DFT results

With rSCAN, we obtain for HfTiV2O8 (C222, #21) a density of states N(E) averaged over approximately E_F ± 0.4 eV of 0.409 states/eV per atom, a near-E_F spin polarization of 99.44 % and a maximum atom-resolved spin moment of 1.048 μB.
Calculations on SiGe3 (P3m1) with PBEsol yield a cell volume per atom of 22.5 Å^3/atom.
Calculations on Ni3IrSi4 (Pm) with SCAN (remark: doubtful: it includes the strain energy of another functional's geometry) yield a ΔE_f of -0.58 eV per atom.
With RPBE, we obtain for the (11-20) La2AgCuSi2 surface (P-6m2, #187) (8.5 Å film) (remark: doubtful: it includes the strain energy of another functional's geometry) a surface energy σ of 1.13 J/m^2.
Calculations on HfGe2Si3N8 (Pm, #6) with PBE (remark: doubtful: it includes the strain energy of another functional's geometry) yield a mixing energy relative to Ge3Si3N8 and Hf3Si3N8 in the Pm structure of 44.11 meV/atom.
Calculations on 4Hc-TaSe2 (P63mc) with rev-vdW-DF2 (remark: doubtful) yield a density of states N(E) averaged over approximately E_F ± 0.4 eV of 0.656 states/eV per atom.
With rSCAN, we obtain for a Ga substitutional on Si in BaAlSi (P-6m2, #187) (12.5% Ga) a density of states N(E) averaged over approximately E_F ± 0.4 eV of 0.473 states/eV per atom.
With PBEsol, we obtain for an As substitutional on S (site 5 of 5) in Cd6S5Se (P3m1, #156) (6.67% As) (remark: doubtful: the moment doesn't fit the electron count, so bands are partly filled on this k-mesh) a total spin moment m_s of the cell of 0.555 μB and a maximum atom-resolved spin moment of 0.116 μB.
With PBEsol, we obtain for the (001) body-centered cubic molybdenum surface (7.8 Å film) a surface energy σ of 3.69 J/m^2. When Mo (Im-3m) is measured, the mean surface energy is 2.6 J/m².
With rigid-ion Morse (force field), we obtain for Sn2SiGeO8 (Pmmm) a cell volume per atom of 10.4 Å^3/atom.
With PBE, we obtain for the (010) surface of BaAg2SnSe4 (I222) (3.9 Å film) a mean nearest-neighbor separation of 2.621 Å, a height difference between the highest and lowest nuclei in the film of 2.746 Å and a minimum nearest-neighbour distance of 2.507 Å.
Calculations on a neutral Cd-on-Zn antisite (site 3 of 4) in CdZn4S4Se (Cm, #8) (30-atom cell) with PBE yield an average displacement of first-nearest-neighbor atoms away from the defect site of 0.152 Å and a max. displacement of host atoms of 0.152 Å.
Calculations on the (11-20) Sr2H3I surface (P-3m1, #164) (6.4 Å film) with LDA (remark: doubtful: it includes the strain energy of another functional's geometry) yield a surface energy σ of 0.57 J/m^2.
Calculations on the (10-10) surface of NiAl (R-3m) (8.7 Å film) with r2SCAN+rVV10 yield a density of states N(E) averaged over approximately E_F ± 0.2 eV of 0.561 states/eV per atom.
With PBEsol, we obtain for MgCdZn2O4 (I4/mmm, #139) a ΔE_f of -1.60 eV per atom.
With PBE+D3(BJ), we obtain for a sheet of Cu2Bi2Al2S3Cl8 (P63/m) (2 layers) a conduction band minimum below the vacuum level of 4.91 eV.
With LDA, we obtain for the (010) MgPbS2 surface (Pmmn, #59) (17.1 Å film) (remark: doubtful: it includes the strain energy of another functional's geometry) a surface energy σ of 0.25 J/m^2.
Calculations on the (11-20) surface of LaY (P-6m2) (10.7 Å film) with PBE yield a density of states N(E) averaged over approximately E_F ± 0.2 eV of 1.590 states/eV per atom.
Calculations on a neutral Se vacancy (next to 3 W) in a sheet of NbW2S3Se3 (27-atom cell) with PBEsol yield a z_max − z_min of the atomic positions of 3.464 Å, an average displacement of first-nearest-neighbor atoms away from the defect site of -0.053 Å and a max. displacement of host atoms of 0.147 Å.
Calculations on Ba2Sr3Ta2Nb2O15 (P3m1, #156) with r²SCAN yield a hole conductivity effective mass (directional harmonic mean) of 1.485 m₀.
With r²SCAN, we obtain for PbSb2O6-type SrSb2O6 (P-31m) a ΔE_f of -2.08 eV per atom.
With optB88-vdW, we obtain for TaMoS3Te (P3m1) (remark: doubtful) a density of states N(E) averaged over approximately E_F ± 0.4 eV of 0.388 states/eV per atom.
With PBE, we obtain for the (110) MgTiAgTl surface (F-43m, #216) (9.6 Å film) (remark: doubtful) an electronic DOS g(E_F) of 0.779 states/eV per atom.
Calculations on the (100) IrSbTe surface (Pca21, #29) (9.6 Å film) with PET-OMAD-S+D3(BJ) (machine-learned potential) yield a surface energy σ of 1.69 J/m^2.
Calculations on the (11-20) Al3N2As surface (P3m1, #156) (9.8 Å film) with PBEsol yield a surface energy σ of 0.55 J/m^2.
Calculations on the (110) Nb2SiC surface (P4/mmm, #123) (4.8 Å film) with optB88-vdW yield an electron work function of 4.74 eV.
With r²SCAN, we obtain for Ga2AlN2P (Cm) a unit cell dimension a of 17.66 Å, a cell parameter along the b axis of 3.386 Å, a c-axis length of 5.580 Å and an interaxial angle β in the conventional cell of 90.33 degrees.
Calculations on YAg3AuIn (R3m, #160) with LDA yield a density of states N(E) averaged over approximately E_F ± 0.4 eV of 0.158 states/eV per atom.
With PBE, we obtain for the (110) zinc-blende mercuric selenide surface (11.1 Å film) a mean nearest-neighbor separation of 2.657 Å, a height difference between the highest and lowest nuclei in the film of 9.208 Å and a minimum nearest-neighbour distance of 2.635 Å.
With PBEsol, we obtain for a neutral Na vacancy in NaInO2 (R-3m) (28-atom cell) an average displacement of first-nearest-neighbor atoms away from the defect site of 0.079 Å and a max. displacement of host atoms of 0.080 Å.
Calculations on the (11-20) surface of NaSbTe2 (R-3m) (8.7 Å film) with PBE0@PBE yield a computed energy band gap of 1.99 eV. Experiment gives bulk NaSbTe2 (alloy, Fm-3m) a band gap of 0.47 eV.
With PBEsol, we obtain for the (010) surface of Ge2STe (Cm) (12.1 Å film) a computed E_g (direct) of 0.969 eV.